DFT results

When orthorhombic ordered Ge0.875Sn0.125 (space group Amm2) is calculated with r²SCAN+D3(BJ) (remark: doubtful), the density of states N(E) averaged over approximately EF ± 0.2 eV is 0.015 states/eV per atom.
When tetragonal AgLiCuS2 (space group I-4m2) (at 8 GPa) is calculated with PBEsol+D3(BJ), the density of states N(E) averaged over approximately EF ± 0.2 eV is 0.512 states/eV per atom.
When tetragonal Cr2Au (space group I4/mmm) is calculated with PBE (remark: doubtful), the density of states N(E) averaged over approximately EF ± 0.2 eV is 1.186 states/eV per atom and the Fermi velocity averaged over the Fermi surface is 2.584 10⁵ m/s.
We ran LDA on a free-standing 2D crystal of NbSSe and found that its density of states N(E) averaged over approximately EF ± 0.2 eV is 0.931 states/eV per atom.
In the lab, FeAs (MnP type, Pnma) shows an ordered moment of 0.5 μB (for Fe, double-helical spin order). We ran r²SCAN on hexagonal FeAs (iron arsenide) (space group P6_3/mmc) (remark: not the ground state) and found that its density of states N(E) averaged over approximately EF ± 0.2 eV is 1.268 states/eV per atom, its Fermi velocity averaged over the Fermi surface is 2.294 10⁵ m/s, its electron spin polarization in an energy window around EF is -65.97 % and its largest local magnetic moment (spin contribution) is 2.607 μ_B.
We ran LDA on α-tungsten disilicide (-1.5% biaxial strain in the (001) plane) and found that its density of states N(E) averaged over approximately EF ± 0.2 eV is 0.094 states/eV per atom.
In experiments on Co (Fm-3m), the Young's modulus is 199.7 GPa (β (fcc), 298 K) and the C11 is 225 GPa (298 K). In experiments on Co (P63/mmc), the shear modulus is 76.532 GPa. We ran PBEsol on fcc cobalt and found that its density of states N(E) averaged over approximately EF ± 0.2 eV is 1.133 states/eV per atom, its Fermi velocity averaged over the Fermi surface is 3.776 10⁵ m/s, its electron spin polarization in an energy window around EF is -73.11 %, its Voigt–Reuss–Hill shear modulus is 120.8 GPa, its E_Hill is 312.1 GPa and its C11 is 346.0 GPa.
We ran optB88-vdW on Ti4CN (space group I-4m2) and found that its density of states N(E) averaged over approximately EF ± 0.2 eV is 0.539 states/eV per atom.
We ran SCAN on trigonal HfTa3C2N2 (space group P3m1) (-2.4% uniaxial strain along [0001]) and found that its density of states N(E) averaged over approximately EF ± 0.2 eV is 0.359 states/eV per atom.
When orthorhombic ZrSb2 (zirconium diantimonide) (space group Fddd) (-2.25% biaxial strain in the (100) plane) is calculated with PBE, the density of states N(E) averaged over approximately EF ± 0.2 eV is 0.626 states/eV per atom and the mean in-plane normal stress in the tension-positive convention is -3.907 GPa.
We ran r²SCAN on NiAs-type NiTe (space group P63/mmc) and found that its density of states N(E) averaged over approximately EF ± 0.2 eV is 0.584 states/eV per atom.
We ran LDA on orthorhombic NbTi3Si2Ge2 (space group Pmmm) and found that its density of states N(E) averaged over approximately EF ± 0.2 eV is 0.615 states/eV per atom.